First-principles data

When tetragonal MgAg2PbSe4 (space group I-42m, no. 121) is calculated with MACE-MPA-0 (machine-learned potential) (remark: without LO-TO splitting), the highest-frequency Γ mode without LO–TO splitting is 246 cm⁻¹.
We ran PBEsol on rhombohedral Sb4GaPAs4 (space group R3m, no. 160) (remark: without LO-TO splitting) and found that its highest-frequency Γ mode without LO–TO splitting is 341 cm⁻¹.
We ran HSE06 on rhombohedral HgZn5S4Te2 (space group R3, no. 146) (+1.5% shear strain between [11-20] and [0001]) (remark: without LO-TO splitting) and found that its highest-frequency Γ mode without LO–TO splitting is 309 cm⁻¹.
We ran PBEsol on trigonal CaMg2Sb2 (space group P-3m1, no. 164) (+1% uniaxial strain along [11-20]) (remark: without LO-TO splitting) and found that its highest-frequency Γ mode without LO–TO splitting is 243 cm⁻¹.
When rhombohedral CsAuF6 (space group R-3m, no. 166) is calculated with PBEsol (remark: without LO-TO splitting), the highest-frequency Γ mode without LO–TO splitting is 616 cm⁻¹. When CsAuF6 (R-3) is measured, the highest zone-centre phonon is 640 cm⁻¹ (powder, infrared absorption).
We ran r2SCAN on orthorhombic Ba2MnO3 (space group Immm, no. 71) (remark: without LO-TO splitting) and found that its highest-frequency Γ mode without LO–TO splitting is 479 cm⁻¹.
When Ta6IrPd (space group I4/mmm) is calculated with PBEsol (remark: without LO-TO splitting), the highest-frequency Γ mode without LO–TO splitting is 186 cm⁻¹.
When rhombohedral MgZn3STe3 (space group R3m, no. 160) (on the lattice of CdZn3STe3) is calculated with r2SCAN+D3(BJ)-ATM (remark: without LO-TO splitting), the highest-frequency Γ mode without LO–TO splitting is 326 cm⁻¹.
We ran r2SCAN+rVV10 on monoclinic ZrW2S5Se (space group Cm, no. 8) (at 6 GPa) (remark: without LO-TO splitting) and found that its highest-frequency Γ mode without LO–TO splitting is 443 cm⁻¹.
When orthorhombic NbVO5 (space group Pmn21, no. 31) is calculated with PBEsol (remark: without LO-TO splitting), the highest-frequency Γ mode without LO–TO splitting is 969 cm⁻¹.
We ran SevenNet-l3i5 (machine-learned potential) on tetragonal HfSiO4 (space group I41/amd, no. 141) (+0.5% uniaxial strain along [001]) (remark: without LO-TO splitting) and found that its highest-frequency Γ mode without LO–TO splitting is 961 cm⁻¹. When unstrained HfSiO4 (I41/amd) is measured, the highest zone-centre phonon is 1018 cm⁻¹ (Raman spectroscopy).
We ran PBEsol on orthorhombic BaCaSnSb2 (space group Cmc21, no. 36) (on the lattice of BaCaZnSb2) (remark: without LO-TO splitting) and found that its highest-frequency Γ mode without LO–TO splitting is 226 cm⁻¹.
When trigonal RbPtO6I (space group P312, no. 149) is calculated with MACE-MPA-0 (machine-learned potential) (remark: without LO-TO splitting), the highest-frequency Γ mode without LO–TO splitting is 589 cm⁻¹.
We ran rev-vdW-DF2 on rhombohedral PSeBr (space group R3m, no. 160) (remark: without LO-TO splitting) and found that its highest-frequency Γ mode without LO–TO splitting is 359 cm⁻¹.
We ran GFN1-xTB (tight binding) on hexagonal BN (+3.6% shear strain between [11-20] and [0001]) (remark: doubtful: differences from other cells or methods may come from unequal k-meshes, smearings or other settings; without LO-TO splitting) and found that its highest-frequency Γ mode without LO–TO splitting is 1254 cm⁻¹. In experiments on unstrained BN (hexagonal layered (h-BN), P63/mmc), the highest zone-centre phonon is 1365 cm⁻¹ (powder, Raman spectroscopy).
We ran r2SCAN on orthorhombic CaLaNi2Si4 (space group Amm2, no. 38) (at 4 GPa) (remark: without LO-TO splitting) and found that its highest-frequency Γ mode without LO–TO splitting is 412 cm⁻¹.